Benchmark for C4H2OS4 (P21/c)

### Volume
| source | value | notes |
|---|---|---|
| r²SCAN+rVV10 | 14.46 Å³/atom | calculated |
| lab | 15.27 Å³/atom | 293 K, diffraction |